Calculated properties

formula	symmetry	system	lab value	theory	remark	result
Sn4Zr4CN	C2/m	-	-	PBEsol	-	lowest optical phonon at the zone centre (negative if imaginary) 19.10 cm⁻¹
vacancy-ordered double perovskite Rb2SeBr6	-	uniaxially strained by -1.2% along [111]	-	PBEsol	doubtful	electron effective mass 0.33 electron masses
tetragonal AuTlTe2	No. 122	-	-	r²SCAN	-	density of states within about 0.2 eV of the Fermi level 0.139 states/eV per atom
hexagonal CsCoCl3	No. 194	(0001) plane strained biaxially by +2.25%	unstrained CsCoCl3 (P63/mmc): volume 27.09 Å³/atom (diffraction)	r²SCAN	-	volume 28.2 Å³ per atom
rhombohedral SbS2H	No. 160	-	-	HSE06+D3(BJ)	-	lowest optical phonon at the zone centre (negative if imaginary) -81.25 cm⁻¹
In4Al2N5As	P3m1	on the lattice of In4Ga2N5As	-	HSE06	-	density of states within about 0.4 eV of the Fermi level 0.099 states/eV per atom
orthorhombic MnPt2	No. 62	-	-	BEEF-vdW	doubtful: it includes the strain energy of another functional's geometry	formation energy -0.36 eV per atom
triclinic MnC18N5H16O4	No. 2	uniaxially strained by +1.5% along [001]	-	r2SCAN+rVV10	-	magnetic moment 0.09 μB per atom
trigonal CaEu2Al6Ge6	No. 162	(0001) plane strained biaxially by -1.5%	-	PBEsol	-	lattice constant a 7.160 Å; lattice constant c 7.055 Å; density 4.993 g/cm³; mean distance to the nearest neighbour 2.610 Å; shortest distance from Al to its first shell of neighbours 2.511 Å; longest distance from Al to its first shell of neighbours 2.617 Å
monoclinic CuAsSe4	No. 12	applied [100]–[010] shear of +1.8%	-	BEEF-vdW	-	density of states within about 0.2 eV of the Fermi level 0.517 states/eV per atom
hexagonal MoIr3	No. 194	uniaxially strained by +3% along [1-100]	-	r²SCAN	-	density of states within about 0.2 eV of the Fermi level 0.606 states/eV per atom; energy relative to the unstrained cell 19.80 meV/atom; uniaxial stress, positive in tension 14.50 GPa
tetragonal HfCo4Zn2Ge	No. 123	keeping the HfRu4Zn2Ge lattice	-	r²SCAN	-	magnetic moment 0.36 μB per atom
EuAg4Sn	F-43m	-	-	PBEsol	-	density of states within about 0.2 eV of the Fermi level 1.045 states/eV per atom; spin polarisation near the Fermi level 90.88 %; largest spin moment on one atom 6.550 μB
tetragonal Zr2FeIr	No. 123	120° spin spiral	-	PBEsol	-	magnetic moment 0.00 μB per atom
tetragonal TaNbPd	No. 129	-	-	PET-OMat-S (machine-learned potential)	-	formation energy -0.26 eV per atom
monoclinic BaAg2GeSSe3	No. 8	uniaxially strained by -0.75% along [100]	-	PBEsol	-	density of states within about 0.2 eV of the Fermi level 0.011 states/eV per atom; energy relative to the unstrained cell 0.132 meV/atom; uniaxial stress, positive in tension -0.187 GPa
cubic NpCo2	No. 227	(001) plane strained biaxially by +2.25%	unstrained NpCo2 (Laves phase, Fd-3m): ordered moment 0.5 μB (polycrystal, for Np, 5 K, field-induced ferromagnetic state above 25 kOe, neutron diffraction)	LDA	-	density of states within about 0.2 eV of the Fermi level 1.963 states/eV per atom; spin polarisation near the Fermi level 49.06 %; largest spin moment on one atom 1.917 μB; energy relative to the unstrained cell 8.704 meV/atom; mean in-plane stress, positive in tension 4.596 GPa
rhombohedral La3InTe6	No. 160	-	-	PET-OMAD-S+D3(BJ) (machine-learned potential)	-	formation energy -0.94 eV per atom
monoclinic MnBGe	No. 11	-	-	PET-OMat-S (machine-learned potential)	-	shear modulus (Hill average) 101.3 GPa; Young's modulus (Hill average) 251.7 GPa; Poisson's ratio (Hill average) 0.242; longitudinal speed of sound in a polycrystal 6.526 km/s; transverse speed of sound in a polycrystal 3.808 km/s; elastic Debye temperature 566.0 K
rhombohedral SbCr2AlO6	No. 146	-	-	MACE-MPA-0+D3(BJ) (machine-learned potential)	without LO-TO splitting	highest zone-center phonon 656 cm⁻¹
MgZnO2	Cm	+0.8% biaxial strain in the (001) plane	-	PBEsol+D3	-	hole mass (harmonic mean over directions) 0.874 m_e
tetragonal La5InSe4	No. 87	-	-	PET-OMat-S (machine-learned potential)	-	formation energy -1.66 eV per atom
tetradymite-type Bi2SeTe2	R-3m	-	Bi2SeTe2 (alloy, R-3m): bulk modulus 38.3 GPa (synchrotron powder diffraction)	optB88-vdW	-	bulk modulus 30 GPa
cubic RbCdCl3	No. 221	keeping the RbMnCl3 lattice	-	PBEsol	-	shear modulus (Hill average) 20.96 GPa; Young's modulus (Hill average) 56.81 GPa; elastic constant C11 121.5 GPa; elastic constant C12 37.43 GPa; elastic constant C44 12.63 GPa; Poisson's ratio (Hill average) 0.355